Computed values

Compound	Space group	Case	Functional	Remark	Calculated minimum direct energy gap [eV]	observed
SnPtS3Se	-	freestanding sheet, +6% uniaxial strain along a shortest lattice vector	GLLB-SC	-	2.280	-
Sc2LuAlO6	#187	-1.5% uniaxial strain along [0001]	DFT (PBEsol)	-	3.569	-
BaPbTi2O6	#25	+0.8% biaxial strain in the (010) plane	hybrid DFT (HSE06)	-	3.449	-
WMo3Se8	Pmm2	+0.75% biaxial strain in the (010) plane	DFT-LDA	-	1.200	-
Mg2ZnO3	#139	+0.75% biaxial strain in the (001) plane	hybrid DFT (HSE06)	-	5.067	-
Ga6PAs5	P3m1	-	PBE0	-	2.245	-
Sb2Se3	#62	+1.5% uniaxial strain along [010]	HSE06@PBE	-	1.226	unstrained Sb2Se3 (orthorhombic, Pnma): smallest direct gap 1.17 eV (298 K)
CaMgF4	#65	+3.6% uniaxial strain along [100], other dimensions held	HSE06@PBE	-	8.685	-
epsilon-FeSi	-	+2.4% uniaxial strain along [001], other dimensions held	GW (G₀W₀@PBEsol)	doubtful: the step to a band edge, which was taken from another method's bands, may not hold here	0.165	unstrained FeSi (cubic FeSi (B20), P213): smallest direct gap 0.07 eV (single crystal, 7 K, spectroscopic ellipsometry)
W3MoS4Se4	#8	+3% shear strain between [001] and [010]	GFN1-xTB (tight binding)	-	1.570	-
YAlN2	#123	-	DFT (PBEsol)	-	0.501	-
BP	#187	-2% biaxial strain in the (0001) plane	HSE06@PBE	-	1.147	BP (F-43m): smallest direct gap 4.25 eV (film, photo- and electroreflectance)